Simulation summary

crystal, space group, case, theory, remark, electron affinity [eV], experiment
GeSb2Te4, "R3m, No. 160", "2D form, 1-layer slab", r²SCAN, doubtful, 4.68, -
Sr2PdO3, "Immm, No. 71", "(010) face, slab thickness = 7.9 Å", PBEsol, -, 3.32, -
Cd2PI, "R3m, No. 160", "(11-20) face, slab thickness = 6.5 Å", PBEsol, -, 3.83, -
zincblende CdS, "F-43m, No. 216", "(110) face, slab thickness = 6.2 Å", PW91, -, 4.04, "CdS (P63mc): electron affinity = 4.8 eV (single crystal, photoemission)"
TiSiO4, Cmmm, "(010) surface, 12.5 Å film", PBE, -, 6.50, -
PbZnS2, Cm, "(010) surface, 7.6 Å film", PBEsol, "doubtful: the cells may differ in a second way, such as a distortion that only some of them made, so their differences needn't come from the stated change", 3.30, -
ordered Hg0.5Zn0.5Te, "R3m, No. 160", "(11-20) face, slab thickness = 8.9 Å", r²SCAN, -, 3.90, -
ordered In0.75Ga0.25As, "Cm, No. 8", "(010) face, slab thickness = 8.5 Å", PBEsol, -, 4.02, -